Calculated properties

With HSE06, we obtain for CdWN2 (P63/mmc) (on the lattice of ZnWN2) a theoretical E<sub>g</sub> (direct) of 2.240 eV.
With PBEsol, we obtain for Pb2SSe (I41/amd) a theoretical E<sub>g</sub> (direct) of 0.163 eV. In experiments on PbS0.5Se0.5 (alloy, Fm-3m), the band gap is 0.33 eV (300 K).
With PBEsol, we obtain for MgPb<sub>3</sub>SnS<sub>5</sub> (R3m) ([0001] axis strained uniaxially by -2.4%) (remark: doubtful: the gap is so narrow that the bands may be crossed or inverted) a theoretical E<sub>g</sub> (direct) of 0.084 eV.
With HSE06, we obtain for Na<sub>2</sub>AgCl<sub>3</sub> (Immm) a theoretical E<sub>g</sub> (direct) of 4.523 eV.
Calculations on zinc-blende CdS (F-43m) (+2.4% uniaxial strain along [111]) with DD-r2SCANH yield a theoretical E<sub>g</sub> (direct) of 2.532 eV. Measurements on unstrained CdS (zincblende, F-43m) find a band gap of 2.4 eV (300 K, direct).
Calculations on TiAs<sub>2</sub>O<sub>6</sub>Br<sub>2</sub> (P-3) with SCAN0 (remark: doubtful: the cells may differ in a second way, such as a distortion that only some of them made, so their differences needn't come from the stated change) yield a theoretical E<sub>g</sub> (direct) of 3.772 eV.
With HSE06, we obtain for Ag<sub>2</sub>SnS<sub>2</sub>Se (Cmc2<sub>1</sub>) a theoretical E<sub>g</sub> (direct) of 1.065 eV.
Calculations on K<sub>2</sub>ZnO<sub>2</sub> (I4/mmm) with PBEsol yield a theoretical E<sub>g</sub> (direct) of 2.066 eV.
Calculations on RbLaSnBr<sub>6</sub> (P312) (+1% (11-20) biaxial strain) with sX-LDA yield a theoretical E<sub>g</sub> (direct) of 3.957 eV.
Calculations on Ag2ZnGeTe4 (I-42m) with HSEsol (remark: doubtful) yield a theoretical E<sub>g</sub> (direct) of 0.346 eV.
Calculations on tetradymite-type Bi<sub>2</sub>Te<sub>2</sub>Se (R-3m) (strained +1.8% in shear between [11-20] and [1-100]) with DD-r2SCANH yield a theoretical E<sub>g</sub> (direct) of 0.683 eV. Experimentally, Bi2Te2Se (R-3m) has a band gap of 0.3 eV (n-type).
With r²SCAN, we obtain for Hg<sub>2</sub>CdZnTe<sub>4</sub> (I-4) a theoretical E<sub>g</sub> (direct) of 0.414 eV.